Computed values

GGA-PBE run on Hf3MoN4 (space group Imm2, no. 44), lattice parameters set to Hf3ZrN4 values finished: density of states N(E) averaged over approximately EF ± 0.2 eV = 0.450 states/eV per atom
PBE+D3(BJ) run on Cu3CSe (space group Pmmm, no. 47), [100] axis strained by +1.5%, remaining dimensions unchanged finished: density of states N(E) averaged over approximately EF ± 0.2 eV = 0.779 states/eV per atom
GGA-PBEsol run on B2 CoGa (space group Pm-3m, no. 221), biaxial ε∥ = -1.5%, (001) plane finished: density of states N(E) averaged over approximately EF ± 0.2 eV = 0.565 states/eV per atom, ⟨vF⟩ = 3.029 10⁵ m/s, ΔE vs. the undeformed cell = 1.532 meV per atom, avg. in-plane stress (+ = tension) = -1.437 GPa
rev-vdW-DF2 run on FePTe3 (space group R-3, no. 148) finished: density of states N(E) averaged over approximately EF ± 0.2 eV = 0.585 states/eV per atom
r²SCAN run on In2GaAlSe6 (space group R3, no. 146), uniaxially strained by +3% along [0001] (remark: doubtful) finished: density of states N(E) averaged over approximately EF ± 0.2 eV = 0.008 states/eV per atom
AM05 run on Ti3CoPd2Ge3 (space group Amm2) finished: density of states N(E) averaged over approximately EF ± 0.2 eV = 0.770 states/eV per atom
DFT-LDA run on ZrReS2Te2 (space group P-6m2, no. 187) finished: density of states N(E) averaged over approximately EF ± 0.2 eV = 0.853 states/eV per atom, spin polarization around the Fermi energy = 5.96 %, maximum local spin moment = 0.168 μB
GGA-PBE run on ZrMoN2 (space group P-6m2) finished: density of states N(E) averaged over approximately EF ± 0.2 eV = 0.410 states/eV per atom, ⟨vF⟩ = 2.535 10⁵ m/s
GGA-PBE run on PbFe2SnO6 (space group P4/mmm), at 1.5 GPa finished: density of states N(E) averaged over approximately EF ± 0.2 eV = 0.368 states/eV per atom, spin polarization around the Fermi energy = 4.15 %, maximum local spin moment = 2.823 μB
revPBE run on bcc Ag finished: density of states N(E) averaged over approximately EF ± 0.2 eV = 0.283 states/eV per atom, ⟨vF⟩ = 14.12 10⁵ m/s, elastic stiffness constant C11 = 71.87 GPa, elastic stiffness constant C12 = 75.95 GPa
GGA-PBEsol run on CoPtNi2 (space group C2/m, no. 12) finished: density of states N(E) averaged over approximately EF ± 0.2 eV = 1.296 states/eV per atom, ⟨vF⟩ = 2.526 10⁵ m/s, spin polarization around the Fermi energy = -72.06 %, maximum local spin moment = 1.797 μB
GGA-PBE run on ordered TiSi0.5Ge0.5 (space group Pmmm, no. 47), uniaxially strained by +1.6% along [100] finished: density of states N(E) averaged over approximately EF ± 0.2 eV = 0.570 states/eV per atom
r²SCAN run on Zr2Nb3N5 (space group R-3m, no. 166), pressure: 20 GPa finished: density of states N(E) averaged over approximately EF ± 0.2 eV = 0.377 states/eV per atom
DFT-LDA run on B2NSb (space group P-3m1, no. 164) finished: density of states N(E) averaged over approximately EF ± 0.2 eV = 0.296 states/eV per atom
r²SCAN run on TaSiC2 (space group P63mc) finished: density of states N(E) averaged over approximately EF ± 0.2 eV = 0.325 states/eV per atom
r²SCAN run on NbVSe5 (space group Cm, no. 8) finished: density of states N(E) averaged over approximately EF ± 0.2 eV = 0.291 states/eV per atom, spin polarization around the Fermi energy = 23.31 %, maximum local spin moment = 1.207 μB
rSCAN run on Sn2PbSi5 (space group Cmm2, no. 35), biaxial ε∥ = +2%, (001) plane finished: density of states N(E) averaged over approximately EF ± 0.2 eV = 0.038 states/eV per atom
r2SCAN+rVV10 run on Ba3SrBi2 (space group Immm) finished: density of states N(E) averaged over approximately EF ± 0.2 eV = 0.394 states/eV per atom
TPSS run on delta-WN (space group P-6m2) finished: density of states N(E) averaged over approximately EF ± 0.2 eV = 0.521 states/eV per atom, ⟨vF⟩ = 7.032 10⁵ m/s
AM05 run on La2PtAu (space group Amm2, no. 38), strained +2.4% in shear between [010] and [100] finished: density of states N(E) averaged over approximately EF ± 0.2 eV = 0.807 states/eV per atom, ΔE vs. the undeformed cell = 1.842 meV per atom, shear stress component = 0.986 GPa
r²SCAN run on LuBiTi2O6 (space group P4/mmm, no. 123), pressure: 2 GPa finished: density of states N(E) averaged over approximately EF ± 0.2 eV = 0.609 states/eV per atom
rev-vdW-DF2 run on MoReS4 (space group P-6m2, no. 187) finished: density of states N(E) averaged over approximately EF ± 0.2 eV = 0.591 states/eV per atom, spin polarization around the Fermi energy = 8.94 %, maximum local spin moment = 0.239 μB
SCAN run on La3Sc (space group Imm2), +2.4% uniaxial strain along [010] (remark: doubtful: the average over energy may be far from the value at the Fermi level itself, and can even change the other way) finished: density of states N(E) averaged over approximately EF ± 0.2 eV = 1.622 states/eV per atom
GGA-PBE run on PbCaRu2O6 (space group I-42m, no. 121) finished: density of states N(E) averaged over approximately EF ± 0.2 eV = 0.552 states/eV per atom, spin polarization around the Fermi energy = -40.45 %, maximum local spin moment = 0.946 μB
DFT-LDA run on NbRu2Al (space group P4/mmm, no. 123), uniaxially strained by -1.2% along [100] finished: density of states N(E) averaged over approximately EF ± 0.2 eV = 0.324 states/eV per atom
GGA-PBEsol run on CuAl (space group R-3m, no. 166) finished: density of states N(E) averaged over approximately EF ± 0.2 eV = 0.348 states/eV per atom, ⟨vF⟩ = 8.782 10⁵ m/s, modulus of rigidity (Hill average) = 45.56 GPa, modulus of elasticity (Hill average) = 121.4 GPa, elastic stiffness constant C11 = 162.0 GPa, elastic stiffness constant C12 = 106.0 GPa [measured: CuAl (C2/m): Young's modulus 155 GPa]
GGA-PBEsol run on ordered PtGe0.5Si0.5 (space group Pmc21, no. 26), uniaxially strained by -1.6% along [100] finished: density of states N(E) averaged over approximately EF ± 0.2 eV = 0.235 states/eV per atom, ΔE vs. the undeformed cell = 1.714 meV per atom, σ (uniaxial, tension positive) = -2.051 GPa
GGA-PBEsol run on bcc Fe (space group Im-3m, no. 229), relaxed from Fmmm finished: density of states N(E) averaged over approximately EF ± 0.2 eV = 0.942 states/eV per atom, ⟨vF⟩ = 4.176 10⁵ m/s, spin polarization around the Fermi energy = 45.02 %, modulus of rigidity (Hill average) = 106.2 GPa, modulus of elasticity (Hill average) = 274.1 GPa, elastic stiffness constant C44 = 132.7 GPa [measured: shear modulus 80 GPa (α, 298 K), Young's modulus 210 GPa (welded), C44 116 GPa (α, 298 K)]
MS2 run on WMoCo6 (space group P-6m2) finished: density of states N(E) averaged over approximately EF ± 0.2 eV = 0.572 states/eV per atom, spin polarization around the Fermi energy = 27.40 %, maximum local spin moment = 0.829 μB
GGA-PBE run on fluorite-type CoSi2, [111] axis strained by +3%, remaining dimensions unchanged finished: density of states N(E) averaged over approximately EF ± 0.2 eV = 0.371 states/eV per atom, ⟨vF⟩ = 6.974 10⁵ m/s, ΔE vs. the undeformed cell = 9.644 meV per atom, σ (uniaxial, tension positive) = 7.837 GPa
PW91 run on LuYSn6 (space group P4/mmm) finished: density of states N(E) averaged over approximately EF ± 0.2 eV = 0.515 states/eV per atom
vdW-DF-cx run on ordered FeSe0.25Te0.75 (space group P4mm, no. 99) finished: density of states N(E) averaged over approximately EF ± 0.2 eV = 0.665 states/eV per atom, spin polarization around the Fermi energy = 20.04 %, maximum local spin moment = 2.306 μB